With r2SCAN+rVV10, we obtain for Zn2SiTe4 (I-4) a magnetic moment of 0.00 μB per atom.
With rev-vdW-DF2, we obtain for ScAlTe3 (Cmc21) a magnetic moment of 0.00 μB per atom.
Calculations on PdNbB (Pnma, No. 62) with r²SCAN yield a magnetic moment of 0.00 μB per atom.
With r²SCAN, we obtain for Y4Ag (I4/m) a magnetic moment of 0.00 μB per atom.
With r²SCAN, we obtain for Fe3GeTe2 (P63/mmc, No. 194) (remark: the magnetic order is undecided) a magnetic moment of 1.18 μB per atom. Experimentally, it has a saturation moment per atom of 0.7391 μB (2 K, vibrating-sample magnetometry).
With r2SCAN+rVV10, we obtain for TbAsO4 (I41/amd) (remark: 4f moments left out) a magnetic moment of 0.00 μB per atom.
Calculations on Co2Fe3 (R-3m, No. 166) with r²SCAN yield a magnetic moment of 2.43 μB per atom.
With r2SCAN+D4, we obtain for Ga2Se3 (P21/m, No. 11) a magnetic moment of 0.00 μB per atom.
Calculations on In31NiS32 (Cm, No. 8) with r²SCAN (remark: the magnetic order is undecided) yield a magnetic moment of 0.02 μB per atom.
Calculations on ZnAg2SiTeS3 (Cm, No. 8) with r2SCAN+rVV10 yield a magnetic moment of 0.00 μB per atom.
Calculations on Ta2HfSi6 (C222, No. 21) with r²SCAN yield a magnetic moment of 0.00 μB per atom.
Calculations on Sr24PaV15O64 (R3m) with r²SCAN yield a magnetic moment of 0.00 μB per atom.